First-principles data

cubic BaSrFeBiO6 in F-43m, #216 by DFT (LDA) (remark: not the ground state) → max. atomic spin moment ms 2.469 Bohr magnetons
cubic CdO2 in Pa-3 by MACE-MPA-0+D3(BJ) (machine-learned potential) → enthalpy of formation -0.76 eV/atom
orthorhombic HfTaTi2O8 in Cmmm, #65 by WC → net magnetic moment μ 0.08 μB per atom
cubic MnFeGa4O8 in F-43m, #216, uniaxially strained by -3.6% along [110], zero transverse strain by DFT-PBEsol (remark: not the ground state) → average nearest-neighbor distance 1.970 Å, minimum distance from O to its nearest neighbors 1.957 Å, d_max from O to its first coordination shell 2.004 Å
SnSb in P6/mmm by PET-OMat-S (machine-learned potential) (remark: without LO-TO splitting) → maximum zone-center phonon frequency (no LO-TO splitting) 111 cm⁻¹
cotunnite-type ZrO2 in Pnma, #62 by MACE-MPA-0 (machine-learned potential) → mean atomic volume 10.6 Å3/atom [experiment: ZrO2 (P21/c): volume = 11.73 Å³/atom (298 K, diffraction)]
orthorhombic Zn7S6Se in Imm2, #44, (001) in-plane biaxial strain of -1.5% by DFT-r2SCAN → theoretical bandgap energy 2.38 eV
orthorhombic TaMo3S8 in Imm2, #44 by r2SCAN+D3(BJ) → mean atomic volume 18.2 Å3/atom
trigonal ordered WSe0.5Te1.5 in P3m1, #156, at 2 GPa by PBE+D3(BJ) → ΔV/V0 -3.500 %
ZrTa3Si2 in Pmc21, +3% biaxial strain in the (001) plane by DFT-PBEsol → DOS within ~0.4 eV of EF 0.608 states/eV per atom, E(ε) − E(0) 30.66 meV per atom, half-trace of the in-plane stress tensor (compression negative) 9.276 GPa
Hf2Si2PBr in P4mm by PET-OMAD-S (machine-learned potential) (remark: without LO-TO splitting) → maximum zone-center phonon frequency (no LO-TO splitting) 345 cm⁻¹
hexagonal Ru2B3 in P63/mmc, #194, (0001) in-plane biaxial strain of +0.5% by DFT-PBEsol (remark: without LO-TO splitting) → maximum zone-center phonon frequency (no LO-TO splitting) 724 cm⁻¹
cubic ordered Sn0.25Si0.75C in P-43m, #215 by MS2 → me* 0.51 m0
hexagonal SiC in P-6m2, #187, -2% strain applied along the [1-100] axis by GFN1-xTB (tight binding) (remark: doubtful: this method may have relaxed the cell to another structure than the given one) → hole effective mass mh* harmonically averaged over directions 2.151 m0 [experiment: unstrained SiC (α, hexagonal, P63mc): hole mass = 1 m_e]
orthorhombic ordered Ta0.25Nb0.75C in Pmm2, #25 by DFT-r2SCAN → DOS within ~0.4 eV of EF 0.218 states/eV per atom
rhombohedral GaAlNAs in R3m, #160, (0001) in-plane biaxial strain of +0.75% by DFT-r2SCAN → a-axis lattice constant 3.617 Å, lattice parameter c 17.76 Å, theoretical density 4.595 g/cm3, average nearest-neighbor distance 2.063 Å, minimum distance from Al to its nearest neighbors 1.871 Å, d_max from Al to its first coordination shell 1.871 Å
tetragonal RuIn3 in P42/mnm, #136, (001) in-plane biaxial strain of +1.2% by MACE-MPA-0 (machine-learned potential) → E(ε) − E(0) 2.775 meV per atom, half-trace of the in-plane stress tensor (compression negative) 1.623 GPa
trigonal PtS2 in P-3m1, #164, (0001) in-plane biaxial strain of -1.6% by PBE+D3(BJ) → mean atomic volume 17.2 Å3/atom [experiment: unstrained PtS2 (P-3m1): volume = 18.26 Å³/atom (diffraction)]
rutile TiO2 in P42/mnm, #136, -1% strain applied along the [001] axis by DFT-PBEsol (remark: without LO-TO splitting) → maximum zone-center phonon frequency (no LO-TO splitting) 796 cm⁻¹ [experiment: unstrained TiO2 (rutile, P42/mnm): highest zone-centre phonon = 826 cm⁻¹ (Raman-active B2g mode)]
rhombohedral ordered AlTe0.5Se0.5 in R3m, #160 by PBE+D3 → compression modulus 29 GPa
cubic K3SbTe4 in I-43m, #217 by PBE+D4 → enthalpy of formation -0.59 eV/atom
tetragonal IrRh in P4/mmm, #123 by TPSS → theoretical bandgap energy 0.00 eV
trigonal AuCu2Cl3 in P3m1, #156 by DFT-PBEsol (remark: doubtful: the gap is so narrow that the bands may be crossed or inverted) → theoretical minimum direct band gap 0.097 eV
tetragonal Sr2AlNbO6 in P4/mmm, #123, (100) plane strained biaxially by -3%, remaining dimensions unchanged by DFT (LDA) → theoretical minimum direct band gap 0.847 eV
half-Heusler ZrNiSn, (001) in-plane biaxial strain of +2% by PET-MAD-S 1.6 (machine-learned potential) → lowest zone-center optical phonon frequency (negative if imaginary) 178.6 cm⁻¹
orthorhombic GaAlBN3 in Cmcm, #63 by rev-vdW-DF2 → hole effective mass mh* harmonically averaged over directions 0.940 m0
trigonal ordered In0.5Ga0.5N in P3m1, #156, at 6 GPa by DFT-PBE → theoretical minimum direct band gap 0.344 eV [experiment: In0.5Ga0.5N (alloy, wurtzite, P63mc): band gap = 1.75 eV (film, 295 K, optical absorption)]
tetragonal Ba2SrTi3O9 in P4mm, #99, (001) in-plane biaxial strain of +1.6% by DFT (LDA) → mean atomic volume 12.2 Å3/atom
PbTiO3 in Amm2 by DFT (LDA) → mean atomic volume 12.0 Å3/atom [experiment: PbTiO3 (P4mm): volume = 12.63 Å³/atom (diffraction)]
monoclinic ordered In0.5Al0.5N in Cm, #8 by HSE06+D3(BJ) → theoretical minimum direct band gap 2.520 eV [experiment: In0.5Al0.5N (alloy, wurtzite, P63mc): optical gap = 2.56 eV (film, sputtered on sapphire, degenerate n-type 10^20-10^21 cm-3, Burstein-Moss shifted)]
tetragonal CoFeN2 in P-4m2, #115, (001) plane strained biaxially by +2.4%, remaining dimensions unchanged by SCAN → theoretical bandgap energy 0.00 eV
fluorite-type PtAl2 in Fm-3m, #225, in the PtGa2 lattice by PET-OMat-S (machine-learned potential) → Hill-averaged shear modulus GH 25.00 GPa, Young's modulus (Voigt–Reuss–Hill average) 69.59 GPa, elastic modulus C11 129.4 GPa, elastic modulus C12 96.46 GPa, elastic modulus C44 33.06 GPa, Poisson's ratio νH in the Hill approximation 0.392